Calculated properties

BaRh₂Si₉ (space group C2/c, monoclinic); HSEsol; ΔEf: -0.5 eV per atom
Zr₂TiO₆ (space group P4₂/mnm, tetragonal); r2SCAN; ΔEf: -3.5 eV per atom
CaAg₆Ge₂ (space group P3̄m1, trigonal); r2SCAN+rVV10; ΔEf: -0.1 eV per atom
ilmenite-type CuVO₃ (space group R3̄, rhombohedral), temperature: 900, bands: hse06, doping: 19; Boltzmann transport at a constant relaxation time (r2SCAN's bands fitted to HSE06's, with spin-orbit coupling); p-type Seebeck coefficient S (10¹⁹ cm⁻³, 900 K, CRTA): 693 μV/K; hole inertial (conductivity) effective mass at 900 K for p = 10¹⁹ cm⁻³: 7.78 m₀; hole Fermi-surface complexity factor (carrier density 10¹⁹ cm⁻³, T = 900 K): 1.0; maximum p-type power factor at 900 K (τ = 10 fs): 32.3 μW/(cm K²); (S²σ)_max for hole doping along the highest-PF axis (CRTA, τ = 10 fs, T = 900 K): 34.4 μW/(cm K²); p-type power factor anisotropy at 900 K (best-axis peak over worst-axis value at the same doping): 1.2
Ca2FeSbO6 (space group P21/m); HSE06; calculated minimum direct band gap: 3.67 eV; calculated band gap including spin-orbit coupling: 3.66 eV
Y₂O₂(O₂) (space group C2/m, monoclinic), temperature: 300; self-consistent phonons (a learned potential corrected by r2SCAN+rVV10, on DFT's structure as the potential relaxed it when warm); minimum static SCPH frequency in the supercell at 300 K with a machine-learned potential corrected to r2SCAN: 76 1/cm; static-limit frequency of the lowest-lying mode that doubles the unit cell, from SCPH at 300 K with a machine-learned potential corrected to the r2SCAN level: 81 1/cm; static frequency of the lowest Γ-point optical phonon at 300 K from SCPH with an r2SCAN-corrected potential: 133 1/cm; anharmonicity score σ^A with quantum zero-point fluctuations at 300 K from SCPH using an r2SCAN-corrected machine-learned potential: 0.22; SCPH volume V at T = 300 K with an interatomic potential corrected to the r2SCAN level: 12.86 Å3/atom; vibrational free energy F_vib at T = 300 K (SCPH, r²SCAN-corrected ML potential): 39.6 meV/atom [observed: Y2O2(O2) (P21/c): volume = 17.16 Å³/atom (diffraction)]
Sc₂Au₂Sn (space group P4/mbm, tetragonal); r2SCAN (remark: with spin-orbit coupling); energy above the convex hull of competing phases: 59 meV/atom
Ca3GaN3 (space group P63/m); r2SCAN (remark: without LO-TO splitting); highest Γ-point phonon frequency: 632 1/cm
SrIn₂Se₄(011) slab (space group Fddd, orthorhombic); r2SCAN; surface energy σ: 0.3 J/m²
AgP2 (space group P21/c); r2SCAN; total magnetic moment per atom: 0.0 μ_B/atom
Sr₂FeUO₆ (space group P2₁/c, monoclinic); r2SCAN+U; phonon mean free path at 50% cumulative lattice thermal conductivity at 300 K (BTE, r2SCAN+U): 24.6 nm; Γ_4ph/Γ_total of heat-carrying phonons at 300 K (r2SCAN+U, BTE): 8.1 %
Be2TeSe (space group I-42d), temperature: 300, mass of: Be, mass: 22.0; Boltzmann equation in the hybrid HSE06, with Be's mass set to 22; ⟨κl⟩ (300 K, BTE, HSE06, one element assigned a different mass): 43.51 W/mK; largest eigenvalue of the κl tensor at 300 K (Peierls–Boltzmann equation, HSE06, mass of one species rescaled): 43.52 W/mK; lattice thermal conductivity along the least conductive direction at 300 K (BTE, HSE06, atomic mass of one element changed): 43.48 W/mK; κph along the most conductive direction divided by κph along the least conductive at 300 K (Peierls–Boltzmann equation, HSE06, one element's mass artificially changed): 1.00; average isotopically pure lattice thermal conductivity at 300 K (BTE, HSE06, atomic mass of one element changed): 53.90 W/mK; HSE06-BTE average phonon linewidth normalized by frequency at 300 K with mass substitution on one element: 0.30 %